| formula | symmetry | system | theory | calculated energy band gap [eV] | lab value |
|---|---|---|---|---|---|
| Ru-Ni-Rh-Co compound Ru4NiRh3Co6 | #6 | - | hybrid DFT (HSE06) | 0.00 | - |
| In3AlGa2As3Sb3 | #157 | - | hybrid DFT (HSE06) | 0.47 | - |
| HfTi2Cr2N5 | R3m | +2.4% biaxial strain in the (0001) plane | optB86b-vdW | 0.00 | - |
| RbPtO6I | #163 | - | DFT (r2SCAN) | 2.54 | - |
| MgCdHg2Te4 | I-42m | - | MGGAC | 1.60 | - |
| ScBiS2 | C2/c | - | AM05 | 0.00 | - |
| RhCo2Ir2Al5 | P4/mmm | on the lattice of RhCo2Ni2Al5 | PBEsol+DMFT | 0.00 | - |
| Ta3MoN2 | P3m1 | -3% biaxial strain in the (0001) plane | hybrid DFT (HSE06) | 0.00 | - |
| zirconium titanate | #113 | +2% uniaxial strain along [001] | RS-DDH | 3.83 | unstrained ZrTiO4 (alloy, Pbcn): band gap 3.65 eV (diffuse reflectance at room temperature) |
| sodium silver thallium fluoride Na2AgTlF6 | #146 | -3% biaxial strain in the (11-20) plane | hybrid DFT (HSE06) | 2.88 | - |
| CsCl-type lanthanum antimonide | #221 | - | LAK | 0.00 | LaSb (NaCl type, Fm-3m): band gap 0 eV (a metal, no gap) |
| C10H4Br2N4S4 | P21/c | at 4 GPa | rVV10 | 1.14 | - |